Formula, Symmetry, System, Method, Remark, Result, measured
Mg₃N₂, R3̄c, +0.5% [0001] uniaxial strain, DD-PBE0, -, computed VBM–CBM gap 2.38 eV, unstrained Mg3N2 (Ia-3): band gap = 2.8 eV
CdSnO₃, R3c, -, r2SCAN+rVV10, -, electron effective mass m* 0.19 m_e, -
CoFCl, P2₁/m, -, PBEsol+DMFT, -, largest long-lived d-shell local moment in the paramagnetic state 2.908 μB; largest unscreened (instantaneous) d-shell local moment 2.924 μB, -
ZnGeAs₂, I4̄2d, at the lattice parameters of ZnGeP₂, HSE06, -, computed VBM–CBM gap 1.47 eV, "unstrained ZnGeAs2 (chalcopyrite, I-42d): band gap = 1.15 eV (300 K)"
CuAl₂SbSe₂, I4̄m2, -, r2SCAN, without LO-TO splitting, ω_max(Γ) 381 cm^-1, -
Ge₂BiSbSe₆, R3, -, HSE06+D3(BJ), -, V/N 25.6 Å3/atom, -
ordered BeTe₀.₅Se₀.₅, Cmmm, -, r2SCAN+D3(BJ), -, ⟨ε∞⟩ 6.034; static refractive index n(0) averaged over directions 2.456, -
NaAg4Cl5, I4/mmm, -, GFN1-xTB (tight binding), without LO-TO splitting, ω_max(Γ) 231 cm^-1, -